Within HSE06, corrected for spin-orbit coupling, Re2Cd2O7 (Fd-3m, #227) is found to have a calculated band gap Eg of 0.00 eV. Experimentally, Re2Cd2O7 (Fd-3m) has a band gap of 0 eV (pyrochlore, a metal, no gap).
K4GeP4S12 (C2/c, #15) was studied in RPBE (remark: it relaxed far from the starting structure), where its ΔEf equals -0.66 eV per atom.
Within MS2, LaIn3 (Pm-3m) is found to have a vL of 3.60 km/s, a transverse sound velocity of 2.02 km/s and a θD of 225 K. Measurements on it find a Debye temperature of 170 K (AuCu3 type, calorimetric, fit to heat capacity over 7-300 K).
Within DFT (LDA), 3C-SiC (F-43m) is found to have a K0 of 230 GPa. When SiC (F-43m) is measured, the bulk modulus is 224 GPa (β (cubic)).
Within rVV10, chalcopyrite SnZnAs2 (I-42d, #122) is found to have a K0 of 52 GPa.
Within BLYP, δ-TiH2 (Fm-3m, #225) is found to have a cell parameter a of 4.473 Å. As measured, TiH2 (Fm-3m) has a = 4.465 Å (diffraction).
Within r2SCANh, half-Heusler ZrCoSb (F-43m) is found to have a ΔEf of -0.73 eV per atom.
CsSbSe2 (P21/c) (on the r2SCAN+rVV10 structure) was studied in G0W0 from r2SCAN, where its calculated Eg (direct) equals 2.60 eV.
V2GeC MAX phase was studied in PBE+D3 (remark: without LO-TO splitting), where its highest optical phonon frequency at Γ equals 696 cm⁻¹.
TaTl3S4 (I-43m, #217) was studied in rVV10, where its cell parameter a equals 7.751 Å. In the lab, it shows a = 7.67 Å (diffraction).
Within AFQMC, under hydrostatic pressure, gamma-CuBr (F-43m) (on the r2SCAN structure) (remark: in a supercell of 8 atoms, carried to the infinite crystal by the RPA) is found to have a K0 of 47 GPa. Experimentally, it has a bulk modulus of 39 GPa (zincblende).
NaCrSi2O6 (C2/c) was studied in rVV10, where its K0 equals 121 GPa. Experimentally, it has a bulk modulus of 127.5 GPa (single crystal, single-crystal X-ray P-V data to 9.28 GPa).
rutile PbO2 was studied in BLYP, where its ΔEf equals -0.80 eV per atom. Experiment gives it a formation enthalpy of -277.4 kJ/mol (plattnerite, 298.15 K).
β-GeS2 (P2_1/c, #14) was studied in RPBE (remark: it relaxed far from the starting structure), where its cell volume per atom equals 37.0 A^3/atom. In the lab, it shows a volume of 25.78 Å³/atom (diffraction).
alpha-SnS was studied in r2SCANh, where its cell parameter a equals 11.385 Å, its unit-cell edge length b equals 3.954 Å and its lattice constant c equals 4.536 Å. In experiments on SnS (Pnma), a = 4.329 Å (orthorhombic, a, setting, XRD, on the paper's own axes).
KLuW2O8 (C2/c) was studied in DFT-PBE (remark: without LO-TO splitting), where its highest optical phonon frequency at Γ equals 907 cm⁻¹.
Within DFT (LDA), Au2Zr (I4/mmm, #139) is found to have a ΔEf of -0.67 eV per atom.
Within vdW-DF2, jacobsite (Fe2MnO4) is found to have a magnetic moment of 0.71 μB per atom. In the lab, it shows a saturation moment per atom of 0.714 μB (extrapolated to 0 K).
Mn3B4 (Immm, #71) was studied in revTPSS, where its ΔEf equals -0.49 eV per atom. Experimentally, it has a formation enthalpy of -236.4 kJ/mol (orthorhombic, 298 K).
Within DFT-r2SCAN, Heusler AlZrPd2 (Fm-3m, #225) is found to have a ΔEf of -0.83 eV per atom.
D019 Al3La was studied in vdW-DF3-opt2, where its cell volume per atom equals 22.1 A^3/atom.
Y-124 (Cu4YBa2O8) was studied in BLYP, where its spin magnetic moment μS on the copper atom equals 0.00 μ_B.
Within RPBE, rock-salt EuSe is found to have an elastic constant C33 of 93.9 GPa, an elastic constant C44 of 21.8 GPa and an elastic constant C66 of 21.8 GPa. Experiment gives it a C44 of 22.8 GPa (NaCl type, single crystal).
wurtz-stannite GaCd2AgS4 was studied in r2SCANh, where its cell volume per atom equals 23.4 A^3/atom. In experiments on it, the volume is 23.30 Å³/atom (293 K, diffraction).